DFT results

crystal	symmetry	theory	remark	magnetization M [μ_B/atom]	expt.
Na₂Ti₂Sb₂O	No. 139	rVV10	in its own antiferromagnetic order	0.00	-
beta1-Ni₃Si	-	OFR2	-	0.00	-
Sr₃Cr₂O₈	No. 166	DFT-r2SCAN	-	0.15	Sr3Cr2O8 (monoclinic, orbitally ordered, C2/c): saturation moment per atom 0.1515 μB (single crystal, in a saturating field, 1.5 K, pulsed high-field magnetisation)
B2 HfRu	Pm-3m	r2SCAN+rVV10	-	0.00	-